Simulation summary

| Compound | Space group | Functional | V/N [A^3/atom] | experiment |
|---|---|---|---|---|
| α-SrCN2 | Pnma, orthorhombic | r²SCAN | 17 | SrCN2 (R-3m): volume = 17.12 Å³/atom (293 K, diffraction) |
| ordered CuGaSe1.5S0.5 | C2, monoclinic | r²SCAN | 21 | - |
| chalcopyrite BeSnAs2 | - | HSE06+D3 | 21 | - |
| NbCuAl | Amm2, orthorhombic | r²SCAN | 15 | - |
| Pt4AlSi3 | Pm | r²SCAN | 15 | - |
| smithsonite (ZnCO3) | R-3c, rhombohedral | r²SCAN | 9 | volume = 9.39 Å³/atom (diffraction) |
| TiFeGe2 | Pbam | r²SCAN | 14 | - |
| Ba16RhZr7O32 | P4/mmm, tetragonal | r2SCAN0 | 16 | - |
| NiAlW2O8 | P1, triclinic | r2SCAN+U | 10 | - |
| wurtzstannite Cu2ZnSiSe4 | - | HSE | 22 | - |
| PrAgAsP | Pnma, orthorhombic | r2SCAN+rVV10 | 21 | - |
| Fe31RhPd32 | I4/mmm | r²SCAN | 14 | - |